First-principles data

Calculations on BaInF₆ (P2/c) with HSE06 hybrid DFT yield a calculated band gap of 3.1 eV.
Calculations on C₁₆H₁₈O₂ (Fdd2) with r2SCAN+rVV10 yield a shear elastic modulus of 4.5 GPa, an E-modulus of 11.9 GPa, a Poisson ratio of 0.32, a ρ of 1.26 g/cm³, a bulk modulus (K) of 10.8 GPa and a universal anisotropic index of 0.98.
Calculations on Fr₃OI (P6₃/mmc) with r2SCAN+rVV10 yield a hole effective mass in the ab plane of 8.6 m₀ and a hole effective mass along the c axis of 12 m₀.
Calculations on Ba2Zn2Ga3 (C2/m) with r2SCAN meta-GGA yield a plasma frequency of 3.30 eV, a square root of the mean-square Fermi velocity of 4.34 ×10⁵ m/s, a ρ0 × λ of 22.8 ×10⁻¹⁶ Ω m², a minimum plasma energy ħω_p of 1.67 eV, a Drude plasma energy (maximum over directions) of 4.40 eV and a product of resistivity and electron mean free path along the most favourable axis of 15.7 ×10⁻¹⁶ Ω m².
With r2SCAN meta-GGA, we obtain for Y₅PtAu₂ (Pbam) an Y 4d contribution to N(EF) in states per eV per Y atom of 0.98, a Pt 5d contribution to N(EF) in states per eV per Pt atom of 0.081 and an Au 5d contribution to N(EF) in states per eV per Au atom of 0.078.
With r2SCAN+rVV10, we obtain for SnTe₃ (Cmcm) a volume-specific absorption cross-section σ_abs/V of a small sphere in H₂O (400–700 nm) of 11 μm²/μm³ and a volume-specific absorption cross-section σ_abs/V of a small sphere in H₂O (700–1350 nm) of 4.4 μm²/μm³.
Calculations on Nb₂NiZn₃ (P6₃/mmc) with r2SCAN meta-GGA yield a magnetization M of 0.2 Bohr magnetons per atom.
With r2SCAN+rVV10, we obtain for Cs₂GeCl₆ (Fm3̄m) a cell volume per atom of 29 Å3/atom. In experiments on Cs2GeCl6 (Fm-3m), the volume is 29.56 Å³/atom (diffraction).
With r2SCAN meta-GGA, we obtain for KScO2 (R-3m) a shear elastic modulus of 69.4 GPa, an E-modulus of 172 GPa, a Poisson ratio of 0.24, a ρ of 3.53 g/cm³, a bulk modulus (K) of 109 GPa and a universal anisotropic index of 0.50. As measured, it has a density of 3.46 g/cm³ (α-NaFeO2 type, powder).
Calculations on Ba₃SrAg₂ (C2/m) with r2SCAN meta-GGA yield a dNN(Ag–Ag) of 2.94 Å, a shortest Sr–Ag distance of 3.38 Å and a shortest Ba–Ag distance of 3.40 Å.
Calculations on MoTeSe (R3m) with r2SCAN+rVV10 yield a B/G of 1.50, a speed of longitudinal sound waves of 3.43 km s⁻¹, a speed of sound (transverse waves) of 2.04 km s⁻¹, an average elastic wave velocity vm of 2.26 km s⁻¹, a T_Debye of 236 K and a minimal lattice thermal conductivity (k_min) of 0.52 W/(m·K).
With r2SCAN meta-GGA, we obtain for BaMgAu₄In₂ (R3̄m) a barium 5p occupation number per atom of 6.0, a centre of gravity of the occupied Ba 5p states with respect to the Fermi energy of -13.66 eV, a gold 5d occupation number per atom of 9.7, a centre of gravity of the occupied Au 5d states with respect to the Fermi energy of -4.71 eV, an indium 5s occupation number per atom of 1.5 and a centre of gravity of the occupied In 5s states with respect to the Fermi energy of -5.54 eV.